Computed values

When ZrCl4 (No. 13) is calculated with LDA, the mean atomic volume is 24.7 Å³/atom. Experiment gives ZrCl4 (P2/c) a volume of 27.82 Å³/atom (diffraction).
When Cu3Au-type PtCu3 (at 7.5 GPa) is calculated with MEAM (force field), the mean atomic volume is 12.2 Å³/atom.
We ran PBEsol on C15 HfMo2 (uniaxial strain ∥ [110]: +0.5%) and found that its mean atomic volume is 17.5 Å³/atom. As measured, unstrained HfMo2 (Fd-3m) has a volume of 17.93 Å³/atom (diffraction).
We ran PBEsol on Pt2BeGa (Fm-3m) and found that its mean atomic volume is 13.1 Å³/atom.
When NaLaTi2O6 (No. 121) is calculated with r2SCAN, the mean atomic volume is 11.5 Å³/atom.
When LaVRe2Si (No. 12) is calculated with PBE, the mean atomic volume is 19.2 Å³/atom.
We ran PBEsol on hawleyite (CdS) (at 4 GPa) and found that its mean atomic volume is 23.4 Å³/atom. Experimentally, CdS (F-43m) at ambient pressure has a volume of 24.81 Å³/atom (diffraction).
We ran PBEsol on ordered SrTe0.75Se0.25 (No. 221) and found that its mean atomic volume is 34.7 Å³/atom.
When ordered Ge0.375Si0.625 (No. 38) ((001)-plane biaxial strain: +1.5%) is calculated with PBEsol, the mean atomic volume is 21.3 Å³/atom.
When α-Ti (P63/mmc) is calculated with LDA, the mean atomic volume is 16.2 Å³/atom. Experimentally, it has a volume of 17.66 Å³/atom (diffraction).
We ran LDA on AuGaTe2 (No. 156) ((0001)-plane biaxial strain: +1%) and found that its mean atomic volume is 29.8 Å³/atom.
When Re4STe7 (Cm) is calculated with optB88-vdW, the mean atomic volume is 25.5 Å³/atom.